DFT results

VF3 (Pm-3m) / MACE-MPA-0 (machine-learned potential) / GH: 51.82 GPa / isotropic Young's modulus in the Voigt–Reuss–Hill (VRH) scheme: 135.9 GPa / C11: 265.7 GPa / C12: 47.37 GPa / C44: 29.85 GPa / Poisson's ratio (Hill): 0.311
C6GeSi6Sn (R3m, rhombohedral) / SevenNet-0 (machine-learned potential) / GH: 66.29 GPa / isotropic Young's modulus in the Voigt–Reuss–Hill (VRH) scheme: 173.9 GPa / C11: 259.9 GPa / C12: 90.59 GPa / C13: 105.3 GPa / C33: 264.7 GPa
Ag3Al2InSe6 (I-4, tetragonal) / PET-MAD-S 1.6 (machine-learned potential) / GH: 16.17 GPa / isotropic Young's modulus in the Voigt–Reuss–Hill (VRH) scheme: 43.98 GPa / C11: 67.72 GPa / C12: 46.18 GPa / C13: 45.45 GPa / C33: 61.81 GPa
AgO2Rb5Te (P4/mmm, tetragonal) / MACE-MPA-0 (machine-learned potential) / GH: 8.79 GPa / isotropic Young's modulus in the Voigt–Reuss–Hill (VRH) scheme: 22.98 GPa / C11: 34.37 GPa / C12: 8.56 GPa / C13: 12.73 GPa / C33: 44.24 GPa
Mn3Ni5 (I4/mmm, tetragonal) / MACE-MPA-0 (machine-learned potential) / GH: 52.36 GPa / isotropic Young's modulus in the Voigt–Reuss–Hill (VRH) scheme: 141.6 GPa / C11: 287.2 GPa / C12: 34.87 GPa / C13: 153.7 GPa / C33: 176.2 GPa
GeMg2Se4 (Fd-3m, cubic) / r²SCAN / GH: 29.29 GPa / isotropic Young's modulus in the Voigt–Reuss–Hill (VRH) scheme: 75.89 GPa / C11: 89.61 GPa / C12: 48.07 GPa / C44: 36.87 GPa / Poisson's ratio (Hill): 0.296
InPb2 (I4/mmm, tetragonal) / MACE-MPA-0 (machine-learned potential) / GH: 7.90 GPa / isotropic Young's modulus in the Voigt–Reuss–Hill (VRH) scheme: 22.09 GPa / C11: 50.76 GPa / C12: 26.39 GPa / C13: 32.33 GPa / C33: 41.56 GPa
C6H8N3S5Re (P-1) / r2SCAN+D3(BJ) / GH: 4.72 GPa / isotropic Young's modulus in the Voigt–Reuss–Hill (VRH) scheme: 12.59 GPa / Poisson's ratio (Hill): 0.334
Ti3Co4Ag (P3m1) / EAM (force field) / GH: 46.82 GPa / isotropic Young's modulus in the Voigt–Reuss–Hill (VRH) scheme: 126.2 GPa / C11: 198.6 GPa / C12: 117.9 GPa / C13: 93.44 GPa / C33: 238.8 GPa
Nb2Ni3Pt (Pmm2, orthorhombic) / PET-OMat-S (machine-learned potential) / GH: 79.47 GPa / isotropic Young's modulus in the Voigt–Reuss–Hill (VRH) scheme: 211.1 GPa / Poisson's ratio (Hill): 0.328 / polycrystalline longitudinal sound velocity: 5.306 km s⁻¹ / polycrystalline shear wave velocity: 2.683 km s⁻¹ / θD from elastic constants: 371.9 K
Cd2Mg4S3Se3 (P3m1, trigonal) / PET-MAD-S 1.6+D3(BJ) (machine-learned potential) / GH: 17.68 GPa / isotropic Young's modulus in the Voigt–Reuss–Hill (VRH) scheme: 47.89 GPa / C11: 79.60 GPa / C12: 46.20 GPa / C13: 37.67 GPa / C33: 89.56 GPa
EuIn2 (Imma, orthorhombic) / MACE-MPA-0 (machine-learned potential) / GH: 21.07 GPa / isotropic Young's modulus in the Voigt–Reuss–Hill (VRH) scheme: 53.23 GPa / highest phonon frequency at q = 0 for the cell used in the calculation: 141.3 cm^-1 / Poisson's ratio (Hill): 0.263 / polycrystalline longitudinal sound velocity: 2.986 km s⁻¹ / polycrystalline shear wave velocity: 1.693 km s⁻¹
BaCuZn2 (R-3m, rhombohedral) / MACE-MPA-0 (machine-learned potential) / GH: 19.06 GPa / isotropic Young's modulus in the Voigt–Reuss–Hill (VRH) scheme: 49.44 GPa / structural energy difference relative to the Cmcm form: 10.40 meV atom⁻¹ / Poisson's ratio (Hill): 0.297 / polycrystalline longitudinal sound velocity: 3.437 km s⁻¹ / polycrystalline shear wave velocity: 1.847 km s⁻¹
AgSbTe2 (Cmmm, orthorhombic) / SevenNet-l3i5 (machine-learned potential) / GH: 11.88 GPa / isotropic Young's modulus in the Voigt–Reuss–Hill (VRH) scheme: 32.56 GPa / structural energy difference relative to the Amm2 form: 31.32 meV atom⁻¹ / Poisson's ratio (Hill): 0.370 / polycrystalline longitudinal sound velocity: 2.853 km s⁻¹ / polycrystalline shear wave velocity: 1.296 km s⁻¹ [experiment: AgSbTe2 (alloy, Fm-3m): longitudinal speed of sound 2.758 km/s (97% dense, ultrasonic pulse-echo), transverse speed of sound 1.629 km/s (97% dense, ultrasonic pulse-echo)]
Al3O6Sc (R-3, rhombohedral) / MACE-MPA-0 (machine-learned potential) / GH: 75.78 GPa / isotropic Young's modulus in the Voigt–Reuss–Hill (VRH) scheme: 200.4 GPa / C11: 289.3 GPa / C12: 139.1 GPa / C13: 142.3 GPa / C33: 267.1 GPa
Ga2Se2S (Cm), on the lattice of Sb2Se2S / rev-vdW-DF2 (remark: doubtful: a control may not isolate what it is meant to, or may not be quite as described) / GH: 9.57 GPa / isotropic Young's modulus in the Voigt–Reuss–Hill (VRH) scheme: 23.39 GPa
B2Hf3 (P4/mbm, tetragonal) / PET-OMat-S (machine-learned potential) / GH: 80.72 GPa / isotropic Young's modulus in the Voigt–Reuss–Hill (VRH) scheme: 206.4 GPa / C11: 267.0 GPa / C12: 98.81 GPa / C13: 113.9 GPa / C33: 215.9 GPa
Al4As4TeZn (R3m, rhombohedral) / MACE-MPA-0 (machine-learned potential) / GH: 29.86 GPa / isotropic Young's modulus in the Voigt–Reuss–Hill (VRH) scheme: 78.72 GPa / C11: 120.9 GPa / C12: 53.03 GPa / C13: 43.01 GPa / C33: 130.0 GPa
In3Te8Y3Zr (R-3m, rhombohedral) / GGA-PBEsol / GH: 21.94 GPa / isotropic Young's modulus in the Voigt–Reuss–Hill (VRH) scheme: 52.17 GPa / C11: 57.12 GPa / C12: 12.00 GPa / C13: 15.85 GPa / C33: 50.12 GPa
GdCuO2 (R-3m) / GGA-PBEsol / GH: 30.88 GPa / isotropic Young's modulus in the Voigt–Reuss–Hill (VRH) scheme: 85.48 GPa / C11: 179.2 GPa / C12: 69.54 GPa / C13: 93.53 GPa / C33: 264.6 GPa
Al2HfN4Zn (I-42m, tetragonal) / PET-MAD-S 1.6 (machine-learned potential) / GH: 84.65 GPa / isotropic Young's modulus in the Voigt–Reuss–Hill (VRH) scheme: 219.2 GPa / C11: 235.2 GPa / C12: 144.6 GPa / C13: 144.2 GPa / C33: 272.4 GPa
FeTi5Zn4 (P4/mmm, tetragonal) / SevenNet-l3i5 (machine-learned potential) (remark: doubtful: it relaxed to a cell whose proportions differ from the given one's by over 8%) / GH: 34.99 GPa / isotropic Young's modulus in the Voigt–Reuss–Hill (VRH) scheme: 95.71 GPa / C11: 147.5 GPa / C12: 105.2 GPa / C13: 110.8 GPa / C33: 138.6 GPa
Cd2HgMgS4 (P3m1, trigonal), constrained to the MgCd2HgSe4 lattice / PET-OMat-S (machine-learned potential) / GH: 17.88 GPa / isotropic Young's modulus in the Voigt–Reuss–Hill (VRH) scheme: 43.69 GPa / C11: 51.60 GPa / C12: 16.46 GPa / C13: 11.07 GPa / C33: 55.03 GPa
AgCo15Sn4 (P4/mmm, tetragonal) / r²SCAN (remark: doubtful) / GH: 58.20 GPa / isotropic Young's modulus in the Voigt–Reuss–Hill (VRH) scheme: 153.5 GPa / C11: 172.6 GPa / C12: 118.2 GPa / C13: 125.5 GPa / C33: 193.2 GPa
Hf3Ta5 (P4/mmm, tetragonal) / PET-OMAD-S (machine-learned potential) / GH: 23.00 GPa / isotropic Young's modulus in the Voigt–Reuss–Hill (VRH) scheme: 65.07 GPa / C11: 144.5 GPa / C12: 117.7 GPa / C13: 118.1 GPa / C33: 148.8 GPa
AuF5Mg (P-1, triclinic) / GGA-PBEsol / GH: 19.65 GPa / isotropic Young's modulus in the Voigt–Reuss–Hill (VRH) scheme: 49.43 GPa / Poisson's ratio (Hill): 0.258 / polycrystalline longitudinal sound velocity: 3.332 km s⁻¹ / polycrystalline shear wave velocity: 1.904 km s⁻¹
Fe2O4Zn (Imma, orthorhombic) / r²SCAN / GH: 69.61 GPa / isotropic Young's modulus in the Voigt–Reuss–Hill (VRH) scheme: 186.3 GPa / maximum site-projected spin moment: 3.936 μ_B / Poisson's ratio (Hill): 0.338 / polycrystalline longitudinal sound velocity: 7.231 km s⁻¹ [experiment: Fe2O4Zn (Fd-3m): shear modulus 62.5 GPa (single crystal, Hill average of ultrasonic elastic constants of Watanabe et al.), ordered moment 3 μB (single crystal, for Fe, 6 K, single-crystal neutron diffraction), longitudinal speed of sound 6.918 km/s (single crystal, Hill average of ultrasonic elastic constants of Watanabe et al.)]
ordered HgSe0.75Te0.25 (R3m, rhombohedral) / Stillinger-Weber (force field) / GH: 16.81 GPa / isotropic Young's modulus in the Voigt–Reuss–Hill (VRH) scheme: 45.18 GPa / C11: 71.36 GPa / C12: 36.76 GPa / C13: 34.94 GPa / C33: 77.05 GPa
InPTeZn (R3m, rhombohedral) / PET-OMAD-S (machine-learned potential) / GH: 25.95 GPa / isotropic Young's modulus in the Voigt–Reuss–Hill (VRH) scheme: 67.37 GPa / C11: 98.98 GPa / C12: 37.97 GPa / C13: 30.12 GPa / C33: 105.9 GPa
BiFeTe (P2_1/c, monoclinic) / PET-OMat-S (machine-learned potential) / GH: 52.36 GPa / isotropic Young's modulus in the Voigt–Reuss–Hill (VRH) scheme: 131.2 GPa / Poisson's ratio (Hill): 0.253 / polycrystalline longitudinal sound velocity: 3.997 km s⁻¹ / polycrystalline shear wave velocity: 2.298 km s⁻¹ / θD from elastic constants: 271.6 K
Sc3CoCd (P63/mmc) / MACE-MPA-0 (machine-learned potential) / GH: 23.42 GPa / isotropic Young's modulus in the Voigt–Reuss–Hill (VRH) scheme: 60.11 GPa / C11: 71.26 GPa / C12: 30.71 GPa / C13: 31.94 GPa / C33: 85.93 GPa
Hg2MgSeTe2 (P3m1, trigonal) / PET-MAD-S 1.6 (machine-learned potential) / GH: 12.98 GPa / isotropic Young's modulus in the Voigt–Reuss–Hill (VRH) scheme: 35.24 GPa / C11: 63.12 GPa / C12: 32.88 GPa / C13: 27.49 GPa / C33: 69.22 GPa